{"formula": "triclinic Al₂Ge₄O₁₁", "sg": "P1̄", "xc": "rev-vdW-DF2", "hole conductivity effective mass (directional harmonic mean) [m_e]": 3.216}
{"formula": "delta-HAlO₂", "sg": "Pmn2₁", "xc": "WC", "average volume per atom [Å³ per atom]": 7, "measured": "volume 7.05 Å³/atom (diffraction)"}
{"formula": "TiWAlC", "sg": "P-6m2", "case": "at 8 GPa", "xc": "DFT (PBE)", "density of electronic states g(E) within roughly 0.2 eV on either side of the Fermi level [states/eV per atom]": 0.527}
{"formula": "Hf2TiSiO8", "sg": "I-4m2", "xc": "PBEsol+U", "average electron effective mass [m_e]": 1.81}